Calculated properties

CdTi2O5 (Cmcm) was studied in DFT (r2SCAN), where its energy of formation equals -2.79 eV per atom.
MoIr2Zn (P-6m2) (no spin) was studied in DFT (PBE), where its volume equals 14.7 Å³ per atom.
K₃BN₂ (I4/mmm) was studied in r²SCAN+rVV10, where its net moment equals 0.00 μB per atom.
Eu₂Al₃Sn₃ (Pmmm) was studied in DFT (r2SCAN), where its density equals 6.58 g/cm³, its energy above competing phases equals 105 meV/atom, its cohesive energy equals 3.45 eV/atom and its states at Fermi level equals 0.56 per eV per atom.
Within DFT (r2SCAN), Re₅OsC₂ (P-6m2) is found to have an energy of formation of -0.06 eV per atom.
WMo₂Se₆ (P-62m) was studied in an optimally tuned hybrid (PBE-based), where its tuned share of exact exchange at short range equals 7.4 % and its spread of the Wannier function that it's tuned on equals 4.38 Å².
Within DFT (PBE), double perovskite Ba₂DySbO₆ is found to have an energy of formation of -2.65 eV per atom.
ordered Hf₀.₅Zr₀.₅Zn₃ (Fm-3m) was studied in DFT (r2SCAN), where its volume equals 16.2 Å³ per atom.
Co₃O₂(BO₃) (P2/m) was studied in r²SCAN+U, where its largest atomic moment equals 2.58 μB, its magnetisation equals 0.00 T and its lead of parallel spins over the best other order equals -20 meV per magnetic atom. Measurements on Co3O2(BO3) (Pbam) find an ordered moment of 3.8 μB (for Co, the largest of four cobalt sites, at a low temperature, by neutron diffraction).
Within DFT (PBE), LiCr₂F₆ (R3) is found to have a density of 3.41 g/cm³, an energy above competing phases of 54 meV/atom, a cohesive energy of 4.44 eV/atom and a states at Fermi level of 0.35 per eV per atom.
AsTeO₄F (P4/n) was studied in r²SCAN+rVV10, where its net moment equals 0.00 μB per atom.
Ba3GaGeH5 (R3m) was studied in DFT (r2SCAN), where its energy of formation equals -0.60 eV per atom.
Within r²SCAN+rVV10, ordered MoTe₁.₂₅Se₀.₇₅ (P3m1) is found to have an energy of formation of -0.45 eV per atom.
BaGdSb (I4/mmm) was studied in DFT (r2SCAN), where its volume equals 36.7 Å³ per atom.
Within DFT (r2SCAN), GaAlS2 (P212121) is found to have a density of 2.93 g/cm³ and a cohesive energy of 3.88 eV/atom.
Within r²SCAN+D4, SiH2F2 (P21/c) is found to have an energy of formation of -1.68 eV per atom.
KBaSb (F-43m) was studied in DFT (r2SCAN), where its volume equals 46.7 Å³ per atom.
HfIrSn (F-43m) was studied in DFT (r2SCAN), where its volume equals 21.1 Å³ per atom.
Mo₅B₂P (I4/mcm) was studied in DFT (PBE), where its energy of formation equals -0.43 eV per atom.
Within r²SCAN+rVV10, Cu₃TaTe₂Se₂ (Cmm2) is found to have a computed band gap of 1.31 eV.
TlFeF4 (C2/c) was studied in a study of an altermagnet's splitting in HSE06 (with r²SCAN+U's k-mesh correction), where its mean altermagnetic splitting in HSE06 equals 0.067 eV.
UO₂(OH) (I4/m) was studied in r²SCAN+U, where its bulk modulus equals 50 GPa.
GaAsO₃ (R-3) was studied in DFT (r2SCAN), where its net moment equals 0.00 μB per atom.
Within DFT (r2SCAN), LaCo₃Ga₂ (P6/mmm) is found to have an energy of formation of -0.23 eV per atom.